Calculated properties

Mn5MoO8 (space group C2) | PBE+U | maximum atom-resolved spin moment: 4.610 μB
Sn5HfCr4O15 (space group Cm, no. 8) | PBE+U | maximum atom-resolved spin moment: 2.910 μB
WFeCu2Sb2 (space group P4mm, no. 99), uniaxial strain ε = +1.5% along [110] | GGA-PBEsol | maximum atom-resolved spin moment: 1.811 μB | strain energy: 2.156 meV atom⁻¹ | tension-positive uniaxial stress: 2.885 GPa
YNiAl4 (space group Cmcm, no. 63) | GGA-PBE | maximum atom-resolved spin moment: 0.000 μB
Hg3NiF8 (space group Cmcm, no. 63) | r²SCAN | maximum atom-resolved spin moment: 1.760 μB
nickel tungstate (space group P2/c, no. 13), biaxial ε_∥ = -1%, (100) plane | GGA-PBE | maximum atom-resolved spin moment: 1.547 μB; vs measured: NiWO4 (P2/c): ordered moment 2.25 μB (for Ni, by neutron diffraction, on a single crystal)
Mg12LuMn4Al12 (space group I-42m, no. 121) | GGA-PBE | maximum atom-resolved spin moment: 3.470 μB
AuMn (space group Pm-3m, no. 221), lattice parameters set to NiMn values | GGA-PBEsol | maximum atom-resolved spin moment: 3.026 μB; vs measured: unstrained AuMn (phase not stated): ordered moment 4.6 μB (for Mn, neutron diffraction)
HfNbTi2O8 (space group Cmm2, no. 35), under +4.5% shear between [100] and [001] | r2SCAN+D3(BJ)-ATM | maximum atom-resolved spin moment: 0.310 μB
Mn3SO6 (space group R3, no. 146) | LAK | maximum atom-resolved spin moment: 4.509 μB
Cd2Cr4O9F2 (space group C2/m, no. 12) | PBE+U | maximum atom-resolved spin moment: 2.840 μB
CoSbO4 (space group I-4m2) | r2SCAN+rVV10 (remark: doubtful) | maximum atom-resolved spin moment: 1.654 μB
MnP-type iron arsenide, under biaxial strain of +2.4% in the (010) plane, other dimensions fixed | r²SCAN | maximum atom-resolved spin moment: 2.097 μB; vs measured: unstrained FeAs (MnP type, Pnma): ordered moment 0.5 μB (for Fe, double-helical magnetic order)
ferrous sulfate (space group Pnma, no. 62), uniaxial strain ε = +1% along [001] | GGA-PBEsol | maximum atom-resolved spin moment: 3.595 μB | strain energy: 0.222 meV atom⁻¹ | tension-positive uniaxial stress: 0.837 GPa; vs measured: unstrained FeSO4 (CrVO4 type, Cmcm): ordered moment 4.1 μB (for Fe)
SrZrFe4 (space group F-43m, no. 216), pressure: 16 GPa | GGA-PBE | maximum atom-resolved spin moment: 1.784 μB
Bi2FeAlS6 (space group R3) | BLYP | maximum atom-resolved spin moment: 3.469 μB
Ba2Mn3Ge (space group Pmc21, no. 26) | GGA-PBE | maximum atom-resolved spin moment: 3.450 μB
manganese orthovanadate (space group Cmce, no. 64) | r²SCAN | maximum atom-resolved spin moment: 4.460 μB; vs measured: ordered moment 3.9 μB (for Mn, 3.04 K, neutron powder diffraction)
Na2NiGaF7 (space group Imma, no. 74) | r²SCAN | maximum atom-resolved spin moment: 1.760 μB
Ba2MnFeO6 (space group P4/mmm, no. 123), biaxial ε_∥ = +3%, (001) plane | HSE | maximum atom-resolved spin moment: 3.456 μB
NaFeSn2O6 (space group C2/c, no. 15), AFM, alternating (001) planes | GGA-PBEsol | maximum atom-resolved spin moment: 3.894 μB | energy relative to the ferromagnetically initialized state: -76.91 meV per Fe atom
Li3Ni2SbO6 (space group C2/m, no. 12) | AM05 | maximum atom-resolved spin moment: 1.516 μB; vs measured: ordered moment 1.62 μB (for Ni, at a low temperature, by neutron diffraction, on a powder)
La2TiMnO7 (space group Cmc21) | PBE+U | maximum atom-resolved spin moment: 3.050 μB
K3FeTi7O17 (space group Cm, no. 8) | r²SCAN | maximum atom-resolved spin moment: 4.120 μB
NiSnOF5 (space group C2/m, no. 12) | r²SCAN | maximum atom-resolved spin moment: 1.900 μB
Hg2Fe2OF6 (space group Fd-3m) | r²SCAN | maximum atom-resolved spin moment: 3.890 μB
CsLiCoF4 (space group P4/mmm) | GGA-PBE | maximum atom-resolved spin moment: 2.434 μB
manganese(III) chloride, two-dimensional (2D) nanosheet, lattice parameters set to TiCl3 values | DFT-LDA | maximum atom-resolved spin moment: 3.514 μB
Ag5FeSi2O8 (space group C2, no. 5) | r²SCAN | maximum atom-resolved spin moment: 4.040 μB
spinel cobalt chromite, biaxial ε_∥ = -2.4%, (001) plane | PBE+U | maximum atom-resolved spin moment: 2.951 μB
Pb2HfRuO6 (space group P4/mmm) | r²SCAN (remark: doubtful) | maximum atom-resolved spin moment: 1.117 μB
lithium niobate-type TiFeO3 | WC | maximum atom-resolved spin moment: 3.563 μB; vs measured: TiFeO3 (R-3): ordered moment 4 μB (for Fe, approximate, neutron diffraction)